Crystal, Symmetry, System, observed, Theory, Remark, Result
Au4V3Nb, "I4/mmm, No. 139", -, -, DFT-PBEsol, doubtful, DOS within ~0.4 eV of EF 1.052 states/eV per atom; degree of spin polarisation around EF 6.11 %; Voigt–Reuss–Hill shear modulus 64.71 GPa; Young's modulus (Voigt–Reuss–Hill average) 172.9 GPa; highest Gamma-point phonon wavenumber of the calculated cell 222.1 cm-1; maximum site-projected spin moment 1.355 μ_B
ordered Hf0.5Ti1.5C, "Pm, No. 6", -, -, hybrid DFT (HSE06), -, DOS within ~0.2 eV of EF 0.494 states/eV per atom
iron monoxide, "Cmc2_1, No. 36", on the lattice of CoO, "FeO (Fm-3m): ordered moment 4.03 μB (for Fe, for the composition Fe₀.₉₉O, at 8 K, by neutron diffraction, on a powder)", hybrid DFT (HSE06), -, maximum site-projected spin moment 3.548 μ_B
LiAgNaSb, "P6_3mc, No. 186", "+1% biaxial strain in the (0001) plane, other dimensions held", -, PET-OMat-S (machine-learned potential), -, lowest Γ-point phonon frequency excluding acoustic modes (imaginary reported as negative) 23.64 cm-1
Lu2Ba3O6, "I4/mmm, No. 139", -, -, HSE06+BSE, doubtful, lowest direct exciton binding energy 0.672 eV; RI at 589 nm (incl. excitons) 2.006
Rb2AuH5, I4mm, +1.2% biaxial strain in the (001) plane, -, hybrid DFT (HSE06), -, unit-cell parameter a 6.070 Å; unit-cell parameter c 8.918 Å; ρ 3.769 g/cm3; ⟨dNN⟩ 2.024 Å; shortest center-to-vertex distance in the Rb coordination polyhedron 3.042 Å; first-shell Rb bond distance (max.) 3.185 Å
hafnium tin carbide MAX phase, -, -, -, SOGGA, -, average volume per atom 17 Å^3/atom
Al3GaBAs5, "R3m, No. 160", "+1.5% biaxial strain in the (0001) plane, other dimensions held", -, DFT-PBEsol, -, calculated Eg^dir 0.160 eV